Simulation summary

compound, space group, case, method, incompressibility [GPa], experiment
AlMgY, Imma, -, r²SCAN, 62, -
Ru2SrSi2, I4/mmm, treated as non-magnetic, GGA-PBE, 76, -
Zr5Si3B, P63/mcm, -, GGA-PBE, 137, -
CoLaGe, I41md, -, GGA-PBE, 91, -
InBaGe, P63/mmc, -, r²SCAN, 39, -
cubic ReO3, -, -, GGA-PBE, 244, bulk modulus = 211 GPa (from measured elastic constants)
AsF5, I4, -, r2SCAN+rVV10, 15, -
ReWB4, P-6m2, -, GGA-PBE, 324, -
Ir2Ni4NbTa, Amm2, -, r²SCAN, 270, -
Cu3BiS3, R3c, -, r²SCAN, 42, -
InVRu2, Fm-3m, -, r²SCAN, 232, -
CuHoF4, Cmmm, -, r2SCAN+rVV10, 110, -
Ta4Ti, I4/m, -, r²SCAN, 179, -
ZnIrOsV, F-43m, -, GGA-PBE, 259, -
GaBePa, P63/mmc, -, r²SCAN, 116, -
C15 TaCo2, Fd-3m, -, GGA-PBE, 247, -